Calculated properties

- HfZrCu2Si4 (space group P4mm, tetragonal), +1% equibiaxial strain in (001): PBEsol average DOS within approximately ±0.2 eV of the Fermi level 0.403 states/eV per atom
- CsPbCl3 (space group Pm-3m), on the lattice of CsHgCl3: PBE+D3 Voigt–Reuss–Hill shear modulus 15.79 GPa, modulus of elasticity (Hill average) 43.11 GPa, elastic stiffness c11 118.4 GPa, elastic stiffness c12 20.49 GPa, elastic stiffness c44 5.58 GPa; vs experimental value: unstrained CsPbCl3 (Pm-3m): C44 5.04 GPa (by ultrasound); unstrained CsPbCl3 (cubic perovskite, Pm-3m): shear modulus 5.67 GPa (323 K, Hill average of single-crystal constants, pulse ultrasonic elastic constants)
- β-quartz SiO2, uniaxial strain ∥ [11-20]: -1%: PBE0@PBE calculated min. direct gap 8.315 eV; vs experimental value: unstrained SiO2 (P42/mnm): optical gap 8.75 eV (single crystal, 290 K, optical absorption threshold)
- NiAs-type TiS: r²SCAN calculated band gap 0.00 eV
- GeSiO4 (space group R-3m, rhombohedral): MACE-MPA-0 (machine-learned potential) E_form -2.33 eV atom⁻¹
- Ta5Cr5N12 (space group P321, trigonal): r²SCAN+rVV10 average DOS within approximately ±0.4 eV of the Fermi level 0.251 states/eV per atom, DOS spin polarization near EF 58.43 %, largest atomic spin magnetic moment 2.229 μ_B
- Ga4Se3S (space group P3m1, trigonal), -1% equibiaxial strain in (0001): LDA calculated min. direct gap 0.919 eV
- α-Fe: r²SCAN magnetization M 2.70 μB per atom; vs experimental value: saturation moment per atom 2.2 μB (bcc, 0 K)
- TaP (space group P-6m2, hexagonal): PBE calculated density 11.02 g/cc, average distance from each atom to its closest neighbor 2.543 Å, unit-cell parameter a 3.324 Å, cell parameter along the c axis 3.337 Å, ⟨dNN⟩ (Ta site, 6-fold coordination) 2.543 Å; vs experimental value: TaP (tetragonal, I41md): density 11.15 g/cm³
- Zn6MoWN8 (space group Pm, monoclinic), ε_biax = +1.5% in the (010) plane, all other strains zero: r²SCAN electron effective mass 1.54 mₑ
- Hg3ZnTe4 (space group P-4m2, tetragonal), +2.4% equibiaxial strain in (001): LDA lowest zone-center optical phonon frequency (negative if imaginary) 21.47 cm-1
- Pt2Ni2GeSi3 (space group Pm, monoclinic), ε_biax = +1.6% in the (100) plane, all other strains zero: PBE calculated band gap 0.00 eV